First-principles data

PET-OMat-S (machine-learned potential) run on Sn2CoAgNi4 in R3m finished: lowest ω_opt(Γ) (< 0 if imaginary) = 46.41 cm^-1
MACE-MPA-0 (machine-learned potential) run on CuPbO2 in P4/mmm finished: bulk modulus B0 = 103 GPa
CHGNet 0.3.0 (machine-learned potential) run on TiNbSr2O6 in P4/mmm finished: volume per atom = 13.0 Å³ per atom
DFT (PBEsol) run on PbBe3S2Se2 in R3m finished: average DOS within approximately ±0.2 eV of the Fermi level = 0.165 states/eV per atom
AM05 run on TaTiO4 in P-421m, under biaxial strain of -0.75% in the (001) plane finished: volume per atom = 11.1 Å³ per atom
PET-OMat-S (machine-learned potential) run on LaN in Fm-3m, on the lattice of HoN finished: Voigt–Reuss–Hill shear modulus = 69.62 GPa, VRH Young's modulus = 193.0 GPa, elastic modulus C11 = 518.3 GPa, elastic modulus C12 = 165.5 GPa, elastic modulus C44 = 32.98 GPa, Poisson's ratio from the Hill-averaged bulk and shear moduli = 0.386
HSE06@PBE run on ZrHf3O8 in Pmm2, uniaxial [010] strain of +3% finished: computed minimum direct energy gap = 6.287 eV
PBE+U run on La2Mn2GeO9 in C2/m finished: volume per atom = 12.6 Å³ per atom
HSEsol run on VAuOSe in Pmm2 finished: magnetization M = 0.40 μ_B/atom
DFT (PBE) run on Sr2In2AlPb in P3m1 (remark: doubtful) finished: c-axis length = 8.610 angstrom
r2SCAN meta-GGA run on SnGeS2 in Pmn21 finished: electron band mass = 0.38 m_0
PBE+D3 run on Sn2Ge3SiN8 in C2 (remark: doubtful) finished: directionally averaged hole effective mass (harmonic mean) = 1.716 m_0
GFN1-xTB (tight binding) run on Sn11Si in Cm (remark: without LO-TO splitting) finished: highest phonon wavenumber at q = 0 (without LO–TO splitting) = 328 cm^-1
DFT (PBEsol) run on BaSi2 in P6/mmm, pressurized to 2 GPa finished: cell parameter a = 4.056 angstrom, c-axis length = 4.929 angstrom, D_calc = 4.576 g cm⁻³, average nearest-neighbor distance = 2.694 angstrom, shortest bond length from Si to its first coordination sphere = 2.342 angstrom, longest Si bond length in the first coordination shell = 2.342 angstrom [experimental value: BaSi2 (P6/mmm) at ambient pressure: a = 4.39, c = 4.83 Å (diffraction); BaSi2 (orthorhombic BaSi2 type, Pnma) at ambient pressure: density = 3.54 g/cm³]
RPBE run on osbornite (TiN) finished: average DOS within approximately ±0.2 eV of the Fermi level = 0.439 states/eV per atom, mean Fermi speed = 6.848 10⁵ m/s
DFT (PBEsol) run on Li2TaNbO6 in R-3 finished: cell parameter a = 5.166 angstrom, c-axis length = 13.73 angstrom, D_calc = 6.025 g cm⁻³, average nearest-neighbor distance = 1.982 angstrom
PET-MAD-S 1.6 (machine-learned potential) run on TaTi in Pmmn finished: volume per atom = 17.7 Å³ per atom
AM05 run on B2 AuMn in Pm-3m, under biaxial strain of -1.5% in the (111) plane finished: average DOS within approximately ±0.4 eV of the Fermi level = 0.586 states/eV per atom
DFT (PBEsol) run on Nb4CN3 in Cmmm finished: volume per atom = 10.7 Å³ per atom
r2SCAN meta-GGA run on NiCoSi4 in P4/mmm finished: volume per atom = 12.6 Å³ per atom
DFT-LDA run on BiSbTe3 in Immm finished: average DOS within approximately ±0.2 eV of the Fermi level = 0.621 states/eV per atom
DFT (PBE) run on Sn2NBr, sheet finished: ionisation energy = 5.42 eV
revPBE run on InCu2ScO4 in P2/m, under biaxial strain of -0.5% in the (001) plane finished: E_strain = 0.407 meV per atom, mean biaxial stress (tension positive) = -0.927 GPa
DFT (PBE) run on AgYOS in I-4m2, pressurized to 2 GPa finished: relative volume change = -2.467 %
PBE0@PBE run on Mg7ZnO8 in P2/m, at 4.5 GPa finished: computed minimum direct energy gap = 6.449 eV
DFT (PBE) run on Sn2GeSi in R3m finished: enthalpy of formation = 0.18 eV/atom
SCAN run on WSSe, sheet (remark: doubtful: it includes the strain energy of another functional's geometry) finished: enthalpy of formation = -0.52 eV/atom
DFT-LDA run on SnCO4 in C2 finished: computed minimum direct energy gap = 2.181 eV
DFT (PBE) run on ScAgF4 in R-3m (remark: doubtful) finished: directionally averaged hole effective mass (harmonic mean) = 5.173 m_0
HSE06 hybrid DFT run on ScBN2 in P3m1 finished: computed electronic band gap = 3.28 eV
HSE06@PBE run on CsRbCa2Cl6 in P4/mmm finished: computed electronic band gap = 6.59 eV
PET-OMat-S (machine-learned potential) run on AuCu7In4 in P-3m1 finished: elastic modulus C11 = 140.7 GPa, elastic modulus C12 = 95.05 GPa, elastic modulus C13 = 74.40 GPa, elastic modulus C33 = 127.6 GPa, elastic modulus C44 = 2.01 GPa